DFT results

Task: estimate the MPB, on r2SCAN with the gap of HSE06 result for GeTa₂O₆ (C2/c).
Answer: minimum pitch between two waveguides at 532 nm 662 nm

Task: estimate the r²SCAN result for InGaAl₂S₄ (I422).
Answer: total magnetic moment per atom 0.00 μB/atom

Q: What does r2SCAN+U give for BaCu₂O₄ (P4/mnc)?
A: The atomic volume is 15.8 Å³ per atom.

Q: What does Meep, on r2SCAN with the gap of HSE06 give for zinc-blende boron phosphide (F4̄3m)?
A: The polarization extinction ratio (PER) of the wire grid at 193 nm is 30.2 dB and the 193 nm transmittance as a wire-grid polarizer is 35 %.

Q: What does r2SCAN, of the electrons alone, at long wavelengths give for hafnium selenite (Hf(SeO₃)₂) (P3̄)?
A: The optical refractive index is 1.891 and the birefringence is 0.202.

Task: estimate the HSE06 result for ThMo₆Te₃Se₅ (R3).
Answer: calculated minimum direct energy gap 1.24 eV

Task: estimate the G₀W₀@r2SCAN, with spin-orbit coupling where it matters, averaged at 300 K, over all directions result for ilmenite-type TiSnO3 (R-3) (start: r²SCAN, carriers: holes).
Answer: direction-averaged hole mass from G0W0 0.52 m_e

Task: estimate the r²SCAN result for LaBiHf₂O₇ (P3₁21) (temperature: 300).
Answer: four-phonon scattering rate of heat-carrying phonons normalized to their total rate at 300 K (Boltzmann equation, r2SCAN functional) 16.1 % and thermal-conductivity-weighted median phonon mean free path at 300 K from r2SCAN BTE calculations 14.5 nm

Task: estimate the r²SCAN result for Ti₇NbN₈(101̄0) surface (P6₃/mmc).
Answer: vacuum work function 3.79 eV

Q: What does r²SCAN give for Y2Au2In (P4/mbm)?
A: The mass density is 9.74 g cm⁻³, the energy above the convex hull of competing phases is -9 meV atom⁻¹, the cohesive energy is 4.41 eV atom⁻¹ and the Fermi-level density of states is 0.63 per eV per atom.

Task: estimate the r²SCAN result for tangeite CaCuVO₄(OH).
Answer: calculated electronic band gap 1.19 eV

Q: What does r²SCAN give for TmFe₄Si₂ (Pnnm) (remark: 4f moments left out; the magnetic order is undecided)?
A: The total magnetic moment per atom is 1.29 μB/atom.

Task: estimate the rev-vdW-DF2 result for tantalum diselenide (TaSe₂) (R3̄m).
Answer: atomic volume 22.3 Å³ per atom
Experiment gives TaSe2 (P63/mmc) a volume of 21.67 Å³/atom (diffraction).

Task: estimate the strained cells' stresses (r2SCAN+rVV10) result for ScAsTe₃ (C2/m) (temperature: 600, bands: hse06, carriers: holes, doping: 19).
Answer: AMSET input longitudinal modulus 52 GPa

Q: What does HSE06 give for TiTaRu₄GaGe (P4/mmm)?
A: The enthalpy of formation is -0.90 eV atom⁻¹.

Task: estimate the r²SCAN result for MgSi4C4 (R-3m).
Answer: mass density 3.14 g cm⁻³, energy above the convex hull of competing phases 52 meV atom⁻¹ and cohesive energy 5.86 eV atom⁻¹